[r²SCAN] phenacite-type lithium orthomolybdate: cell volume per atom = 13.4 A^3/atom; vs experiment: volume 13.49 Å³/atom (150 K, diffraction)
[r²SCAN] RuRh (P-6m2, hexagonal): magnetization M = 0.00 μ_B/atom
[r²SCAN] Fe4RhGa2 (R-3m, rhombohedral): enthalpy of formation = -0.23 eV atom⁻¹
[HSE] Ca3Ga2P4 (C2/c, monoclinic): calculated bandgap = 1.71 eV
[r²SCAN] double perovskite Ca3ReO6: cell volume per atom = 12.8 A^3/atom
[r²SCAN] Fe15GaGe4 (P4/mmm, tetragonal): average energy of a set of vacancies = 1.53 eV
[r²SCAN] Ca3MgSn2O8 (C2/c), (310) surface: E_surf = 1.16 J/m^2
[r²SCAN+rVV10] CsCeCdTe3 (Cmcm, orthorhombic): density ρ = 5.48 g/cm^3, energy relative to competing phases = -30 meV/atom, E_coh = 3.65 eV atom⁻¹
[r²SCAN] Ta2C (Pbcn): shear modulus of elasticity = 146 GPa, Young's modulus (Y) = 373 GPa
[r²SCAN+rVV10] Cu2HgGeTeSe3 (Cm, monoclinic): cell volume per atom = 24.2 A^3/atom
[r²SCAN] Y6Cu2Ag (Immm, orthorhombic), neutral Cu vacancy (VCu), Cu-rich limit: E_form = 0.79 eV
[r²SCAN+rVV10] Cs4TlBr6 (P4/mnc, tetragonal): electron DOS mass = 1.35 m_0, m*_DOS,h = 3.48 m_0, closest approach in energy of the next band to the lowest conduction band in the vicinity of the CBM = 0.00 eV, effective electron mass mn* in the direction of lowest mass = 0.23 m_0, m*e along the heaviest axis = 4.49 m_0, absolute CBM offset between spin channels = 0.00 eV
[r²SCAN] Hf9W4B (P63/mmc), (11-20) surface: E_surf = 2.50 J/m^2
[a learned potential (on structures that it relaxed and DFT didn't)] Ga3AlN4 (Pm, monoclinic), ion: Cu, by: interstitial, directions: 1: lowest barrier to long-range interstitial Cu migration from a machine-learned interatomic potential = 1.088 eV
[HSE] barium tungsten oxide-II: calculated Eg^dir = 5.26 eV
[r²SCAN] BaMn3O6 (C2/m, monoclinic): density ρ = 5.26 g/cm^3, energy relative to competing phases = 56 meV/atom, E_coh = 5.17 eV atom⁻¹